silicon monoselenide [Cmc21], temperature: 750
functional: Boltzmann equation in r²SCAN+rVV10
orientation-averaged phonon thermal conductivity at 750 K from r²SCAN Boltzmann transport calculations: 3.61 W/mK
lowest principal lattice thermal conductivity at 750 K from the phonon Boltzmann equation with r2SCAN force constants: 0.50 W/mK
ratio of largest to smallest principal lattice thermal conductivity at 750 K from the phonon Boltzmann equation at the r²SCAN level: 11.40
average phonon linewidth-to-frequency ratio at 750 K from the Boltzmann transport equation with r2SCAN: 4.19 %
ratio of coherence conductivity κ_c to total lattice thermal conductivity κ_L at 750 K (BTE with the r2SCAN functional): 2.90 %

O9Pb2V3 [Cc]
functional: derived from Berry phases for the Born charges (r²SCAN+U)
largest principal value of Z*(V): 5.47 e

β-Nb2N [P-31m], (11-21) surface
functional: DFT (r2SCAN)
surface formation energy: 2.36 J/m²

AgAlCd2S4 [I-4]
functional: AMSET without the carriers' screening of phonons (r²SCAN's bands fitted to HSE06's, with spin-orbit coupling)
Fröhlich scattering fraction for electrons in the impurity-free crystal at 600 K: 95 %
thermoelectric power factor (PF) anisotropy ratio, best/worst axis, with electron doping optimised for the best axis (AMSET, T = 600 K): 1.1
(S²σ)_max along the best-performing axis (n-type, T = 600 K, AMSET): 3.6 μW/(cm K²)
σ (AMSET, n_e = 10¹⁹ cm⁻³, T = 600 K): 78 S/cm
electron mobility at n = 10¹⁹ cm⁻³ and 600 K (AMSET): 49 cm2/V·s

Sc4HgS2 [Cmcm]
functional: DFT (r2SCAN)
magnetization M: 0.00 μ_B/atom

CdI2-type hafnium disulfide
functional: HSE06+D3, of the electrons alone, at long wavelengths
optical anisotropy Δn: 0.628
refr. index: 2.719
experimental value: refractive index 2.49

dibarium nitride [R-3m]
functional: DFT (PBEsol)
electron-phonon resistivity at 300 K: 113.1 μΩ cm
experimental value: resistivity 160 μΩ cm (293 K, ideal resistivity)

OY4Zn2 [C2/m]
functional: DFT (r2SCAN)
hyperbolic bandwidth: 0.09 eV
chroma C*: 4
CIE L*: 75.1
a* value: 1
colour coordinate b*: 4
lowest plasma energy E_p over electric-field directions: 1.45 eV

CuAlTe2 [I-42d]
functional: DFT (r2SCAN)
maximum electromechanical coupling coefficient k_t²: 0.0 %
maximum longitudinal piezoelectric strain coefficient: 0.7 pC/N
e_33,max: 0.05 C/m2
maximum e31,f: 0.05 C/m2
maximum longitudinal piezoelectric voltage coefficient: 8.1 mV m/N
highest thin-film figure of merit for energy harvesting (e31,f²/ε): 0.0 GPa

PbIn2Te4 [Cccm]
functional: hybrid DFT (HSE06)
calculated minimum direct band gap: 1.50 eV

Al4O9V2 [P-3c1]
functional: r²SCAN+U
volumetric mass density: 4.33 g cm⁻³
formation energy with respect to competing phases: 22 meV atom⁻¹

CaGeO5Zr(110) surface [P-1]
functional: DFT (r2SCAN)
surface formation energy: 0.87 J/m²